DFT results

Task: estimate the PBE+U result for VAgBaF7 (space group #5).
Answer: highest spin magnetic moment among all atomic sites 1.060 μ_B

Task: estimate the rev-vdW-DF2 result for Cr4OS3Cl4 (space group #25).
Answer: highest spin magnetic moment among all atomic sites 2.986 μ_B

Task: estimate the r2SCAN result for MnCaO3 (space group #194) (remark: not the ground state).
Answer: highest spin magnetic moment among all atomic sites 2.751 μ_B
In experiments on MnCaO3 (Pnma), the ordered moment is 2.6 μB (for Mn).

Q: What does PBE give for MnGeS2 (space group #47)?
A: The highest spin magnetic moment among all atomic sites is 4.492 μ_B.

Task: estimate the HSE03 result for TiAl3O6 (space group R3).
Answer: highest spin magnetic moment among all atomic sites 0.920 μ_B

Task: estimate the PBE+U result for Mn3CuP2O9 (space group P-1).
Answer: highest spin magnetic moment among all atomic sites 4.610 μ_B

Task: estimate the PBE result for TiSrLiH6 (space group #216).
Answer: highest spin magnetic moment among all atomic sites 0.523 μ_B

Q: What does r2SCAN give for MnCdS2 (space group #156) (remark: not the ground state)?
A: The highest spin magnetic moment among all atomic sites is 4.314 μ_B.

Q: What does r2SCAN give for Mn2FeBaO6 (space group #12)?
A: The highest spin magnetic moment among all atomic sites is 4.110 μ_B.

Q: What does PBEsol give for Ti2Cr2AgCuS8 (space group #44) (under uniaxial strain of +3% in the [100] direction)?
A: The highest spin magnetic moment among all atomic sites is 2.704 μ_B, the ΔE vs. the undeformed cell is 4.573 meV/atom and the uniaxial stress (tension positive) is 2.846 GPa.

Q: What does PBE+U give for Mn2GdSrO5 (space group #139)?
A: The highest spin magnetic moment among all atomic sites is 6.820 μ_B.

Q: What does LDA give for SnMnCaO4 (space group #74) (under uniaxial strain of +2% in the [100] direction)?
A: The highest spin magnetic moment among all atomic sites is 4.367 μ_B, the ΔE vs. the undeformed cell is 1.963 meV/atom and the uniaxial stress (tension positive) is 2.272 GPa.

Task: estimate the r2SCAN result for Mn2SrB2O7 (space group #155).
Answer: highest spin magnetic moment among all atomic sites 3.820 μ_B

Q: What does r2SCAN give for TaVSe5 (space group I4mm) (at 2 GPa) (remark: doubtful)?
A: The highest spin magnetic moment among all atomic sites is 1.038 μ_B.

Task: estimate the PBEsol result for CrGa2O4 (space group Fd-3m) (remark: not the ground state).
Answer: highest spin magnetic moment among all atomic sites 3.458 μ_B

Task: estimate the PBE+U result for Gd3Mn6Co5B4 (space group P6/mmm).
Answer: highest spin magnetic moment among all atomic sites 7.000 μ_B

Q: What does BLYP give for HfTi2VO8 (space group Pm) (+2.4% uniaxial strain along [100], other dimensions held)?
A: The highest spin magnetic moment among all atomic sites is 0.988 μ_B.

Q: What does PBE give for AlAu2Mn3 (space group #227)?
A: The highest spin magnetic moment among all atomic sites is 3.820 μ_B.

Q: What does PBE+U give for LiBa2Mn3O6 (space group Fmmm)?
A: The highest spin magnetic moment among all atomic sites is 3.380 μ_B.

Q: What does AM05 give for Li3Ni2SbO6 (space group C2/m) (on the lattice of Li3Zn2SbO6)?
A: The highest spin magnetic moment among all atomic sites is 1.520 μ_B.
In experiments on unstrained Li3Ni2SbO6 (C2/m), the ordered moment is 1.62 μB (for Ni, low-temperature neutron powder diffraction).

Task: estimate the PBE result for NaLaVO4 (space group I4mm) (spins alternating (101) planes).
Answer: highest spin magnetic moment among all atomic sites 0.778 μ_B and relative energy vs. FM start -7.03 meV per V atom

Q: What does PBE+U give for rutile NiF2 (space group P42/mnm)?
A: The highest spin magnetic moment among all atomic sites is 1.839 μ_B.
In the lab, it shows an ordered moment of 2 μB (tetragonal, for Ni, 23 K).

Q: What does PBE give for MnCsAs (space group #129)?
A: The highest spin magnetic moment among all atomic sites is 3.437 μ_B.

Q: What does PBE+U give for FeKSiO4 (space group #33)?
A: The highest spin magnetic moment among all atomic sites is 4.260 μ_B.